Computed values

MgCd5ZnTe7 in R3m
functional: MACE-MPA-0 (machine-learned potential)
mean atomic volume: 35.5 Å^3/atom

Co1 Fe1 Ni5 Pt1 in P4/mmm, No. 123
functional: r2SCAN
density ρ: 10.97 g/cc
average nearest-neighbour interatomic distance: 2.491 Å
lattice constant a: 3.570 Å
cell parameter along the c axis: 7.165 Å
mean Co-site bond distance (CN = 12): 2.560 Å

HgCdZn6Se8 in P-42m
functional: PET-OMat-S (machine-learned potential)
remark: without LO-TO splitting
ω_max(Γ): 216 cm^-1

H6 Os1 Th1 in R-3m, No. 166, +3% biaxial strain in the (10-10) plane
functional: r2SCAN
strain energy per atom: 9.708 meV/atom
average in-plane stress (tensile positive): 5.678 GPa

Ba1 N1 Pt1 in P4_2/mmc, No. 131
functional: PBEsol
mean atomic volume: 20.4 Å^3/atom

ordered Sc0.625Al0.375N in R-3m, No. 166
functional: PBEsol
E_f: -1.74 eV/atom

In4NP2As in Amm2
functional: GFN1-xTB (tight binding)
remark: without LO-TO splitting
ω_max(Γ): 371 cm^-1

ZrTiSnSe6 in P3m1, +1.5% uniaxial strain along [0001]
functional: r²SCAN+D3(BJ)
computed direct band gap: 0.434 eV

As3 Bi1 In4 in P-43m, No. 215
functional: PBEsol
remark: without LO-TO splitting
ω_max(Γ): 198 cm^-1

ordered Mg0.25Cd0.25Zn0.5Te0.25S0.75 in Cm, No. 8
functional: optPBE-vdW
CBM effective mass: 0.15 m0

Sb1 Sc1 Se1 in I4/mmm, No. 139
functional: SOGGA11
lowest zone-center optical phonon frequency (negative if imaginary): 22.61 cm^-1

TaPd2 in Immm, -2.25% biaxial strain in the (100) plane
functional: r2SCAN
mean atomic volume: 15.4 Å^3/atom
lab value: unstrained TaPd2 (Immm): volume = 15.36 Å³/atom (diffraction)

Cd1 Cl6 Ta2 in C2/m, No. 12
functional: SOGGA
remark: doubtful
electronic density of states near the Fermi level (within about 0.2 eV): 0.344 states/eV per atom

L12 VNi3
functional: SevenNet-l3i5 (machine-learned potential)
remark: without LO-TO splitting
ω_max(Γ): 275 cm^-1

Au1 Cd1 N1 Ni2 in P4/mmm, No. 123
functional: PET-OMat-S (machine-learned potential)
remark: without LO-TO splitting
ω_max(Γ): 483 cm^-1

tetragonal YNbO4 in I41/a
functional: SevenNet-0 (machine-learned potential)
mean atomic volume: 12.8 Å^3/atom
lab value: YNbO4 (C2/c): volume = 12.36 Å³/atom (diffraction)